First-principles data

According to DD-RSH-CAM, monoclinic BrI$_2$Na$_3$ (Cm, monoclinic) (ordered Imm2 structure) has a theoretical VBM–CBM gap of 6.48 eV.
According to HSE06, tetragonal PdPtSb$_2$Yb$_2$ (P$\bar{4}$m2, tetragonal) has an E$_{form}$ of -0.95 eV/atom.
According to MACE-MPA-0 (machine-learned potential), Ti3VRu2Si4 (Amm2) (-1.5% uniaxial strain along [010]) (remark: doubtful: it relaxed to a cell whose proportions differ from the given one's by over 8%) has a volume of 14.2 Å^3/atom.
According to mBJ, PbSrTi2O6 (P4/mmm) (remark: doubtful) has a harmonic average of the effective mass of holes over crystal directions of 0.989 m_0.
According to PET-OMat-S (machine-learned potential), monoclinic GeLi$_2$S$_3$SeSr (Cm, monoclinic) has a lowest q = 0 optical phonon frequency ν$_{opt}$ (minus sign if imaginary) of 87.44 cm-1.
At the MACE-MPA-0 (machine-learned potential) level, tetragonal Ca$_3$HfMoO$_7$ (I4mm, tetragonal) shows a lowest q = 0 optical phonon frequency ν$_{opt}$ (minus sign if imaginary) of -120.2 cm-1.
At the LDA (VWN) level, orthorhombic IrPb$_2$U (Immm, orthorhombic) shows an average DOS within approximately ±0.4 eV of the Fermi level of 1.713 states/eV per atom, an electron spin polarization in an energy window around E$_F$ of 42.51 % and a largest on-site spin moment of 2.393 Bohr magnetons.
At the rVV10 level, thiourea (CH$_4$N$_2$S) phase VI (pressurized to 1.5 GPa) shows a volume of 9.7 Å^3/atom.
At the PBEsol level, tetragonal Co$_2$FeSn (P4/mmm, tetragonal) (biaxially strained by -1.6% in the (001) plane) shows an average DOS within approximately ±0.2 eV of the Fermi level of 0.974 states/eV per atom, an average Fermi velocity of 2.336 10⁵ m/s, an electron spin polarization in an energy window around E$_F$ of -60.78 %, a largest on-site spin moment of 2.724 Bohr magnetons, a strain energy of 1.258 meV atom⁻¹ and a half-trace of the in-plane stress tensor (compression negative) of -0.976 GPa.
According to PBEsol+SOC, PbVS3 (Cmc21) (spins ferromagnetic) has a theoretical VBM–CBM gap of 0.00 eV.
According to SevenNet-l3i5 (machine-learned potential), hexagonal Ni$_2$SnZr (P6$_3$/mmc, hexagonal) has an E$_{form}$ of -0.54 eV/atom.
According to r2SCAN+D3(BJ), triclinic C$_4$H$_6$O$_2$Se$_2$ (P$\bar{1}$, triclinic) has a ρ$_{calc}$ of 2.543 g/cm³, an average distance from each atom to its closest neighbor of 1.226 angstrom, a cell parameter along the b axis of 5.835 angstrom, a lattice constant c of 10.53 angstrom and a mean first-shell distance at the Se site of 1.975 angstrom.
At the LDA level, hexagonal Co$_3$Ni$_2$Y (P6/mmm, hexagonal) (↑↑ spin arrangement) shows a theoretical VBM–CBM gap of 0.00 eV.
Measurements on unstrained FeSi2 (β, Cmce) find a band gap of 0.85 eV (direct). At the PBEsol+DMFT level, γ-FeSi$_2$ ([110]–[001] shear strain: +4.5%) shows a theoretical VBM–CBM gap of 0.00 eV.
According to HSE06, monoclinic ordered PbS$_{0.625}$Se$_{0.125}$Te$_{0.25}$ (P2/m, monoclinic) has a theoretical smallest direct gap of 0.685 eV.
At the HSE06+D3 level, monoclinic BiSbTe$_3$ (C2/m, monoclinic) shows a volume of 33.7 Å^3/atom.
At the r²SCAN level, trigonal In$_3$N$_2$Sb (P31m, trigonal) shows a volume of 21.0 Å^3/atom.
According to BLYP, AlB2-type WB2 (P6/mmm) has an average DOS within approximately ±0.2 eV of the Fermi level of 0.546 states/eV per atom and an average Fermi velocity of 6.273 10⁵ m/s.
According to HSE06, Cu6MgGe (Cmmm) (Cmmm order) has a theoretical VBM–CBM gap of 0.00 eV.
According to r2SCAN-L, Fe2Pt (P-3m1) has a magnetization M of 2.10 Bohr magnetons per atom.
At the optPBE-vdW level, tetragonal ordered In$_{0.5}$Al$_{0.5}$Se (P4/mmm, tetragonal) shows an average DOS within approximately ±0.2 eV of the Fermi level of 0.480 states/eV per atom and an average Fermi velocity of 7.760 10⁵ m/s.
According to MS0, Cs3Rb2AuSbAs (R3m) has an E$_{form}$ of -0.49 eV/atom.
Measurements on Cu2GeSe3 (Imm2) find a = 11.854, b = 3.954, c = 5.489 Å (polycrystal, 295 K, powder X-ray diffraction, on the paper's own axes) and a density of 5.65 g/cm³. At the r²SCAN level, orthorhombic Cu$_2$GeSe$_3$ (Imm2, orthorhombic) shows an a-axis lattice constant of 3.988 angstrom, a cell parameter along the b axis of 11.73 angstrom, a lattice constant c of 5.540 angstrom, a ρ$_{calc}$ of 5.596 g/cm³ and an average distance from each atom to its closest neighbor of 2.387 angstrom.
At the PBEsol level, tetragonal AuGaS$_2$ (P4$_2$/m, tetragonal) shows a theoretical smallest direct gap of 3.067 eV.